Simulation summary

When orthorhombic CoFeSm (Imma, no. 74) is calculated with r2SCAN meta-GGA (remark: 4f moments left out), the largest atomic moment is 2.70 μB, the magnetisation is 0.72 T, the size of the spin polarisation at Fermi level is 54 % and the lead of parallel spins over the best other order is 64 meV per magnetic atom.

When Co2CrGa (Fm-3m) is calculated with r2SCAN meta-GGA, the largest atomic moment is 1.65 μB, the magnetisation is 0.79 T, the size of the spin polarisation at Fermi level is 66 % and the lead of parallel spins over the best other order is 5 meV per magnetic atom. When it is measured, the saturation moment per atom is 0.752 μB (L2_1 Heusler).

When cubic Bi4Pt3Ce3 (I-43d, no. 220) is calculated with r2SCAN meta-GGA (remark: the magnetic order is undecided), the largest atomic moment is 0.85 μB, the magnetisation is 0.04 T, the size of the spin polarisation at Fermi level is 11 % and the lead of parallel spins over the best other order is -52 meV per magnetic atom.

We ran r2SCAN meta-GGA on Fe2GeO4 (Fd-3m) and found that its largest atomic moment is 3.48 μB, its magnetisation is 1.27 T and its lead of parallel spins over the best other order is 5 meV per magnetic atom. In the lab, it shows an ordered moment of 4.05 μB (for Fe, 1.8 K, neutron powder diffraction).

We ran r2SCAN+U on monoclinic CrLaAsO6 (Cc, no. 9) and found that its largest atomic moment is 1.67 μB, its magnetisation is 0.00 T and its lead of parallel spins over the best other order is -2 meV per magnetic atom.

We ran r2SCAN meta-GGA on Fe4Al3 (I4/mmm) and found that its largest atomic moment is 2.69 μB, its magnetisation is 0.00 T, its size of the spin polarisation at Fermi level is 0.00 % and its lead of parallel spins over the best other order is -14 meV per magnetic atom.

We ran r2SCAN+rVV10 on tetragonal CoTi4Sb2 (I4/mcm, no. 140) (remark: the magnetic order is undecided) and found that its largest atomic moment is 0.32 μB, its magnetisation is 0.00 T, its size of the spin polarisation at Fermi level is 0.00 % and its lead of parallel spins over the best other order is -1 meV per magnetic atom.

When orthorhombic Ba3O (Cmme, no. 67) is calculated with r2SCAN meta-GGA (remark: the magnetic order is undecided), the largest atomic moment is 0.13 μB, the magnetisation is 0.02 T and the size of the spin polarisation at Fermi level is 41 %.